Formula & Symmetry & Case & Functional & Remark & Result & experiment \\
\hline
CoAsS (cobalt sulfarsenide) & P2_13, no. 198 & - & PBEsol & - & mean electron mass 2.43 m_e & - \\
Na4Ag4Se2TeS & I4mm & - & PBE & - & volume 22.8 Å³/atom & - \\
ordered ZrSe1.25S0.75 & P1, no. 1 & - & HSE06 & - & calculated band gap 1.18 eV & - \\
NbO8TaV2 & Pm, no. 6 & - & r2SCAN & - & net moment 0.33 μB/atom & - \\
Cd4Hg2SSe5 & P1 & - & PET-OMat-S+D3(BJ) (machine-learned potential) & - & volume 28.4 Å³/atom & - \\
3C-silicon carbide(110) slab & - & H-passivated thin film, t = 6.1 Å & PBE+D3(BJ) & - & electron affinity 2.73 eV & - \\
ordered Al0.75Ga0.25N & P-43m, no. 215 & - & PBE0 & doubtful: it includes the strain energy of another functional's geometry & energy of mixing from GaN and AlN in the F-43m structure 0.136 meV/atom & - \\
L10 IrV & - & - & PBE & - & density of states within about 0.2 eV of the Fermi level 1.069 states/eV per atom; mean Fermi velocity 4.551 10⁵ m/s & - \\
ordered TiSi0.875Ge0.125 & C2/m, no. 12 & neutral H_i, 32-atom simulation cell, with respect to the elemental phases & SevenNet-l3i5 (machine-learned potential) & doubtful: it relaxed to a cell whose proportions differ from the given one's by over 8% & defect formation energy -0.60 eV & - \\
ordered Mg0.75Zn0.25Te & P-43m, no. 215 & I_Te, 1 in every 16 substituted & PBEsol & doubtful & substitution energy 0.82 eV & - \\
SnO2 (tin dioxide) & I-42d, no. 122 & neutral v_Sn, 24 atoms per supercell & AM05 & - & calculated widest gap near the Fermi level 1.000 eV; calculated gap between filled and empty levels 1.000 eV & undoped SnO2 (rutile, P42/mnm): band gap = 3.8 eV (powder, UV-vis-NIR diffuse reflectance) \\
tetragonal YOCl & P4/nmm & - & PBE & - & lattice constant a 3.909 Å; lattice constant c 6.759 Å; density 4.513 g/cm³; mean distance to the nearest neighbour 2.532 Å; shortest distance between two atoms 2.251 Å & a = 3.908, c = 6.605 Å \\
Ag (silver) & - & - & MS2 & doubtful & density of states within about 0.4 eV of the Fermi level 0.261 states/eV per atom & - \\
tetragonal molybdenum dioxide(001) slab & - & 4.7 Å thick & MACE-MPA-0 (machine-learned potential) & - & surface energy 1.76 J/m2 & - \\
low-temperature covellite (copper(II) sulfide) & - & (001) surface plane, 5.5 Å thick & PBEsol & - & calculated band gap 0.00 eV & - \\
Be3SSe2TeZn(010) slab & Cm, no. 8 & 15.2 Å thick & LDA & - & ionization energy 5.90 eV & - \\